Hf1 Se6 Zr2 [P-31m] was studied in rev-vdW-DF2, where its volume per atom equals 25 Å³ per atom. Al5 Nb1 Ta1 Ti1 [P4/mmm] was studied in DFT (r2SCAN), where its volume per atom equals 16 Å³ per atom. Ti2Ag [I4/mmm] (+1% uniaxial strain along [100]) was studied in hybrid DFT (HSE06), where its volume per atom equals 17 Å³ per atom. Cs1 Mg4 P3 [P4/mmm] was studied in DFT (r2SCAN), where its volume per atom equals 25 Å³ per atom. Within PET-OMAD-S (machine-learned potential), ordered PbSn2Te0.5Se2.5 [C2] is found to have a volume per atom of 28 Å³ per atom. When unstrained ZnTe (P63mc) is measured, the volume is 27.59 Å³/atom (diffraction). Within DFT (PBEsol), hexagonal zinc telluride [P6_3mc] (biaxially strained by -1.2% in the (0001) plane) is found to have a volume per atom of 27 Å³ per atom. Within GFN1-xTB (tight binding), ordered Ge0.125Si0.875 [Pmm2] (under uniaxial strain of +1% in the [001] direction) is found to have a volume per atom of 22 Å³ per atom. ordered AcLuTe2.5S0.5 [Cm] was studied in PET-MAD-S 1.6 (machine-learned potential), where its volume per atom equals 33 Å³ per atom. Ge1 Mg1 O6 Y2 [R-3] was studied in hybrid DFT (HSE06), where its volume per atom equals 11 Å³ per atom. Within MACE-MPA-0 (machine-learned potential), Hf3 O8 Sr2 [C2/m] (external pressure of 3 GPa) is found to have a volume per atom of 15 Å³ per atom. Al4 N3 Sb1 [Pmm2] was studied in hybrid DFT (HSE06), where its volume per atom equals 13 Å³ per atom. ordered CuAlS0.5Te1.5 [C2] was studied in PET-MAD-S 1.6 (machine-learned potential), where its volume per atom equals 25 Å³ per atom. Within DFT (PBEsol), Mo1 Ta4 [R-3m] is found to have a volume per atom of 17 Å³ per atom. Within hybrid DFT (HSE06), ordered Cs0.5K1.5AgSb [Pm] is found to have a volume per atom of 37 Å³ per atom. Within EAM (force field), Co2 Ta3 W1 [Fmm2] (biaxially strained by +0.75% in the (001) plane) is found to have a volume per atom of 15 Å³ per atom. Within DFT (r2SCAN), Au1 Sb1 Sn2 [R-3m] (biaxially strained by +1% in the (0001) plane) is found to have a volume per atom of 26 Å³ per atom. In the lab, NbTe2 (C2/m) at ambient pressure shows a volume of 26.20 Å³/atom (diffraction). 1T-niobium(IV) telluride (external pressure of 1 GPa) was studied in BEEF-vdW, where its volume per atom equals 27 Å³ per atom. In5N4P [R3m] (at 10 GPa) was studied in hybrid DFT (HSE06), where its volume per atom equals 16 Å³ per atom. Within DFT (PBEsol), Hg6 S1 Se4 Te1 [Cm] is found to have a volume per atom of 29 Å³ per atom. Al1 B1 P2 [R3m] (external pressure of 4 GPa) was studied in DFT (PBEsol), where its volume per atom equals 15 Å³ per atom. Within DFT (r2SCAN), Mg3Zn2O5 [R-3m] (+1.6% biaxial strain in the (0001) plane) is found to have a volume per atom of 10 Å³ per atom. Within DFT (r2SCAN), ordered AgZnInSe1.5S1.5 [P1] is found to have a volume per atom of 24 Å³ per atom. Within PET-OMAD-S (machine-learned potential), Cd1 Cl6 Rh1 Tl1 [P312] (biaxially strained by -0.5% in the (10-10) plane) is found to have a volume per atom of 27 Å³ per atom. Within DFT (PBEsol), MgHg4S4Se [R3m] (-0.8% biaxial strain in the (0001) plane) is found to have a volume per atom of 25 Å³ per atom. Zn5S4Se [Imm2] was studied in DFT (r2SCAN), where its volume per atom equals 20 Å³ per atom. Mo2S2SeTe [Cm] (+2% biaxial strain in the (100) plane) was studied in PET-OMAD-S+D3(BJ) (machine-learned potential), where its volume per atom equals 19 Å³ per atom. Within rev-vdW-DF2, V2ZnCu [P4mm] is found to have a volume per atom of 13 Å³ per atom. Within SG4, C2 S1 Ta4 Zn1 [P-6m2] is found to have a volume per atom of 14 Å³ per atom. F6 Rb1 Tc1 [Fm-3m] (biaxially strained by +1% in the (110) plane) was studied in BEEF-vdW, where its volume per atom equals 27 Å³ per atom. Experimentally, Ga2O3 (C2/m) has a volume of 10.44 Å³/atom (273 K, diffraction). Within SevenNet-0+D3(BJ) (machine-learned potential), Ga2O3 (gallium sesquioxide) [Pnma] is found to have a volume per atom of 12 Å³ per atom. When Bi2S3 (Pnma) is measured, the volume is 25.36 Å³/atom (diffraction). Within r2SCAN+D3(BJ), Bi2S3 (bismuth sulphide) [P2_1/c] is found to have a volume per atom of 25 Å³ per atom. Within PET-OMAD-S (machine-learned potential), LaPtSb [F-43m] is found to have a volume per atom of 26 Å³ per atom.